Simulation summary

formula; symmetry; system; theory; remark; result; observed
InTe (indium monotelluride); R3m; two-dimensional crystal, 1 layer thick; r2SCAN+rVV10; -; ionization potential 5.7 eV; -
MgCuO2; Amm2; -; PBE+D4; -; density of states within about 0.4 eV of the Fermi level 0.345 states/eV per atom; -
PdNi5; C2/m; (100)-oriented surface, slab thickness = 12.4 Å; PBE; -; magnetic moment 0.6 μB/atom; -
ordered W0.5Mo0.5SSe; P3m1; phosphorus dopant on a selenium site (PSe) (site 1 of 4), 1 of 16 replaced; PBE+D3(BJ); -; "lattice constant a 3.215 Å; lattice constant c 24.66 Å; mean distance from the doped site to its 3 nearest neighbours 2.421 Å; change in volume per atom -0.752 %"; -
Cr3Fe4; C2/m; (100)-oriented surface, slab thickness = 8.3 Å; PBEsol; doubtful; "mean distance to the nearest neighbour 2.352 Å; distance between the film's outermost nuclei 7.706 Å; shortest distance between two atoms 2.313 Å"; -
SrCa2F6; I4/mmm; neutral F vacancy (10-fold site), 36-atom cell, from the pure elements; r2SCAN+D3(BJ); doubtful: it includes the strain energy of another functional's geometry; formation energy 7.0 eV; -
Ga2NP; R3m; neutral nitrogen interstitial (N_i), 28-atom cell, μ_i = μ_i(pure element); LDA; doubtful: it includes the strain energy of another functional's geometry; formation energy 1.5 eV; -
BaBiO2Cl; Cmcm; -; PBEsol; -; "density 6.438 g/cm³; mean distance to the nearest neighbour 2.497 Å; lattice constant a 5.854 Å; lattice constant b 12.82 Å; lattice constant c 5.688 Å; mean distance from Bi to its 4 nearest neighbours 2.196 Å"; a = 5.88, b = 12.945, c = 5.677 Å (single crystal, single-crystal X-ray diffraction, on the paper's own axes)